Calculated properties

Compound & Symmetry & Functional & Result & measured \\
\hline
delta-NbN & - & B3LYP & elastic stiffness coefficient c33 636 GPa; elastic stiffness coefficient c44 82.2 GPa; elastic stiffness coefficient c66 82.2 GPa & C44 117 GPa (295 K, neutron scattering) \\
Al20Ti2La & Fd-3m & DFT (r2SCAN) & E_f -0.2 eV/atom & - \\
pyrochlore Ti2Y2O7 & Fd-3m & revPBE+D3 & elastic stiffness coefficient c33 339 GPa; elastic stiffness coefficient c44 97.9 GPa; elastic stiffness coefficient c66 97.9 GPa & C44 97.18 GPa (single crystal, resonant ultrasound spectroscopy) \\
GdIn3 & Pm-3m & vdW-DF-cx & E_f -0.5 eV/atom & - \\
AlYO3 perovskite & - & vdW-DF3-opt2 & elastic stiffness coefficient c33 361 GPa; elastic stiffness coefficient c44 139 GPa; elastic stiffness coefficient c66 161 GPa & - \\
KBO2 & R-3c & hybrid DFT (HSE06) & unit-cell parameter a 12.779 Å; cell length c 7.441 Å & a = 12.77, c = 7.35 Å \\
Na2Ta4O11 & R-3c & hybrid DFT (HSE06) & unit-cell parameter a 6.197 Å; cell length c 36.630 Å & a = 6.209, c = 36.609 Å (natrotantite) \\
AlB2-type ZrB2 & P6/mmm & PBE+D3 & elastic stiffness coefficient c33 454 GPa; elastic stiffness coefficient c44 270 GPa; elastic stiffness coefficient c66 268 GPa & C33 436 GPa (hexagonal), C44 247.5 GPa (single crystal, 300 K), C66 255.4 GPa (single crystal, 300 K, rectangular parallelepiped resonance) \\